| Crystal | Space group | System | Method | Remark | Result | observed |
|---|---|---|---|---|---|---|
| plumbous fluoride (PbF2) | Fm-3m | - | rSCAN | doubtful | lowest optical phonon at the zone centre (negative if imaginary) 108.9 cm⁻¹ | - |
| Fe3Co4Ni2Ge3 | P-3m1 | - | PBE | - | density of states within about 0.4 eV of the Fermi level 0.892 states/eV per atom; spin polarisation near the Fermi level -49.78 %; largest spin moment on one atom 2.851 μB | - |
| KAuS5 | Ibam | - | PBE+D3 | - | calculated band gap 1.7 eV | - |
| Cu3Au-type PdAu3 | - | - | PBEsol | - | density 17.47 g/cm³; mean distance to the nearest neighbour 2.861 Å; lattice constant a 4.047 Å; mean distance from the Pd site to its 12 nearest neighbours 2.861 Å | - |
| Ga2PAs | P3m1 | - | LDA | - | bulk modulus 81 GPa | - |
| K2LiLuCl6 | R-3m | - | WC | - | lowest optical phonon at the zone centre (negative if imaginary) -52.00 cm⁻¹ | - |
| Ag2TaNbO6 | R3 | +3% equibiaxial strain in (0001) | PBEsol | - | strain normal to the (0001) plane -3.178 % | - |
| Be3Al | P-6m2 | - | PBE | - | density of states within about 0.2 eV of the Fermi level 0.318 states/eV per atom; mean Fermi velocity 8.222 10⁵ m/s | - |
| Be2Cu | Fd-3m | - | PBE | - | density of states within about 0.2 eV of the Fermi level 0.154 states/eV per atom | - |
| HfPb5C3Ge3 | P3m1 | - | PBEsol | - | energy of formation 1.0 eV/atom | - |
| Mg2Cu3O5 | Imm2 | - | LDA | - | volume 11 Å³/atom | - |
| HfZrGe2O8 | I-4 | (001) plane strained biaxially by +2%, remaining dimensions unchanged | HSE06@PBE | - | calculated smallest direct gap 5.639 eV | - |
| ZnCdNi4O8 | F-43m | - | PBEsol | - | density of states within about 0.4 eV of the Fermi level 0.528 states/eV per atom; spin polarisation near the Fermi level 73.72 %; largest spin moment on one atom 0.723 μB | - |
| delta′-dititanium nitride | - | (001) plane strained biaxially by +2%, remaining dimensions unchanged | PET-OMAD-S (machine-learned potential) | - | energy relative to the unstrained cell 13.88 meV/atom; mean in-plane stress, positive in tension 8.684 GPa | - |
| zinc-blende cadmium monosulfide | F-43m | - | HSE06 | - | calculated band gap 1.7 eV | band gap = 2.5 eV |
| HfPtS2Se2 | C2/m | - | PBE+D3(BJ) | - | density 7.847 g/cm³; mean distance to the nearest neighbour 2.485 Å; lattice constant a 12.41 Å; lattice constant b 3.659 Å; lattice constant c 5.998 Å; β of the conventional cell 112.2 ° | - |
| Hf2Zr3O10 | R-3m | at 4 GPa | PBEsol | - | change in volume -1.469 % | - |
| K4ZnPAs | R3m | - | MACE-MPA-0 (machine-learned potential) | - | energy of formation -0.4 eV/atom | - |
| Sn2AsPCl2 | - | freestanding sheet | PBEsol | doubtful | ionization energy 5.7 eV | - |
| copper chromium disulfide (CuCrS2) | R-3m | -1% [0001] uniaxial strain | PBEsol | - | mean transverse strain 0.503 % | - |
| Zn4TeSe3 | P-43m | - | PBEsol+D3(BJ) | - | lowest optical phonon at the zone centre (negative if imaginary) 59.01 cm⁻¹ | - |
| NiCu3Al3 | Cm | - | LDA | - | density of states within about 0.2 eV of the Fermi level 0.236 states/eV per atom | - |
| BaCa4Si3 | P4/mmm | - | SevenNet-l3i5 (machine-learned potential) | - | energy of formation -0.4 eV/atom | - |
| CuPt-ordered GaAlAs2 | - | +1.5% strain along [0001], no Poisson relaxation | PBE | - | calculated smallest direct gap 0.573 eV | - |